Ta3Sn (Pm-3n), +1% biaxial strain in the (110) plane / r2SCAN meta-GGA / D(E) averaged from about 0.2 eV below to about 0.2 eV above EF: 1.019 states/eV per atom / E_strain: 1.836 meV/atom / average in-plane stress (tensile positive): 1.803 GPa
C₄H₉N₅ (C2/c), biaxially strained by -1% in the (001) plane / PET-MAD-S 1.6+D3(BJ) (machine-learned potential) / volume per atom: 8 Å3/atom; vs lab value: unstrained C4H9N5 (C2/c): volume = 8.69 Å³/atom (150 K, diffraction)
Mn₃CdGe₂ (manganese cadmium germanide) (P6/mmm) / HSE06 hybrid DFT / D(E) averaged from about 0.2 eV below to about 0.2 eV above EF: 0.358 states/eV per atom / spin polarization near EF: -50.31 % / maximum atom-resolved spin moment: 3.529 μB
intermetallic TiIrCuIn (F4̄3m) / optB88-vdW / volume per atom: 16 Å3/atom
Ba3MoO6 (C2/m) / r2SCAN meta-GGA / calculated Eg (direct): 2.752 eV
intermetallic Mo₃Rh₂Ni (P6̄m2) / DFT (PBEsol) / single-crystal elastic constant C33: 487.3 GPa / single-crystal elastic constant C44: 122.2 GPa / νH: 0.351 / polycrystalline longitudinal sound velocity: 5.996 km s⁻¹ / transverse elastic wave velocity in the polycrystal: 2.870 km s⁻¹ / θD from the mean sound velocity: 399.8 K
intermetallic Ti₃Ru₂Ir (I4/mmm), biaxially strained by +2.4% in the (001) plane / r2SCAN meta-GGA / out-of-plane strain ε⊥ for the (001) orientation: -1.830 %
Co9ZnGa2 (P4/mmm), -3% biaxial strain in the (001) plane / r2SCAN meta-GGA / D(E) averaged from about 0.4 eV below to about 0.4 eV above EF: 0.995 states/eV per atom / spin polarization near EF: -73.78 % / maximum atom-resolved spin moment: 1.790 μB
intermetallic Fe₂Pt₃Pd₇ (C2/m), +5.4% [010]/[100] shear strain / r2SCAN meta-GGA / D(E) averaged from about 0.4 eV below to about 0.4 eV above EF: 0.831 states/eV per atom / spin polarization near EF: -28.92 % / maximum atom-resolved spin moment: 3.483 μB
intermetallic Zn₇Ni (Fm3̄m) / DFT (PBEsol) / volume per atom: 13 Å3/atom
15R-CSi (R3m), uniaxial [11̄00] strain of +0.8% / DFT-LDA / hole conductivity effective mass (directional harmonic mean): 0.635 m₀; vs lab value: unstrained CSi (4H, P63mc): hole mass = 1 m_e (300 K)
AsS (C2/c), under 3 GPa pressure / HSE06+D3(BJ) (remark: doubtful) / effective mass of electrons: 0.48 m₀
HfO₅SeZr (Pm), uniaxial [010] strain of -1% / rev-vdW-DF2 / calculated Eg: 0.6 eV
intermetallic Ti₇Ni₆ (R3̄m), (0001)-plane biaxial strain: +1.5%, cell clamped out of plane / PET-OMat-S (machine-learned potential) / E_strain: 6.537 meV/atom / average in-plane stress (tensile positive): 4.836 GPa
wurtzite-kesterite Cu₂S₄SiZn, biaxially strained by -4.5% in the (001) plane / MACE-MPA-0 (machine-learned potential) / E_strain: 30.61 meV/atom / average in-plane stress (tensile positive): -5.731 GPa
C2H6O6 (P21/c), at 1.5 GPa / rVV10 (remark: doubtful) / hole conductivity effective mass (directional harmonic mean): 1.676 m₀
intermetallic Pd₃Co₂In₂ (C2/m), biaxially strained by -3% in the (100) plane / PBEsol+DMFT / calculated Eg: 0.0 eV
RaIrNiSe₆ (radium iridium nickel selenide) (P6̄m2) / DFT (PBEsol) / E_f: -0.5 eV atom⁻¹
ordered Sn₁.₅Ge₃.₅Pb (Cm) / r2SCAN meta-GGA / E_f: 0.2 eV atom⁻¹
Be₇CdS₅Se₃ (P3m1) / HSE06 hybrid DFT / calculated Eg: 2.8 eV
RuAuF₆ (ruthenium gold fluoride) (P3̄1c) / SevenNet-0 (machine-learned potential) (remark: without LO-TO splitting) / maximum zone-center phonon frequency (no LO-TO splitting): 552 cm-1
InGa4N2As3 (R3m) / mBEEF / volume per atom: 19 Å3/atom
BrHSeSn (R3m) / rev-vdW-DF2 / D(E) averaged from about 0.2 eV below to about 0.2 eV above EF: 0.647 states/eV per atom / Fermi velocity averaged over the Fermi surface: 3.346 10⁵ m/s
intermetallic Ti₅Nb (P6/mmm) / r2SCAN+rVV10 / D(E) averaged from about 0.2 eV below to about 0.2 eV above EF: 1.056 states/eV per atom
ordered Ba₀.₈Ca₀.₂Te (R3̄m) / DFT (PBEsol) / volume per atom: 40 Å3/atom
SrPtGe (strontium platinum germanide) (P2₁3) / MACE-MPA-0 (machine-learned potential) / E_f: -0.9 eV atom⁻¹
TlPbBr₃ (thallium lead bromide) (Pnma) / SevenNet-0 (machine-learned potential) / arithmetic mean of the Voigt and Reuss shear moduli: 4.41 GPa / Hill-averaged Young's modulus: 12.00 GPa / νH: 0.359 / polycrystalline longitudinal sound velocity: 1.825 km s⁻¹ / transverse elastic wave velocity in the polycrystal: 0.855 km s⁻¹ / θD from the mean sound velocity: 86.92 K
TaW2ReS8 (Cm) / DFT-LDA (remark: doubtful: it includes the strain energy of another functional's geometry) / E_f: -1.0 eV atom⁻¹
intermetallic FeCo₃Pt₃ (Cm) / MACE-MPA-0 (machine-learned potential) (remark: without LO-TO splitting) / maximum zone-center phonon frequency (no LO-TO splitting): 221 cm-1
TiCr₂S₆ (titanium chromium sulfide) (C2/m), uniaxial [010] strain of -1.5% / PBEsol+DMFT / calculated Eg: 0.0 eV
intermetallic Cd₂LaRh (Cmcm), in the unit cell of Mg₂LaRh / DFT (PBEsol) / average nearest-neighbor distance: 2.826 Å / average distance from the Cd site to its 12 nearest neighbors: 3.186 Å
BaAl₂ZrO₆ (barium aluminum zirconium oxide) (P2₁/c) / HSE06 hybrid DFT / calculated Eg (direct): 5.700 eV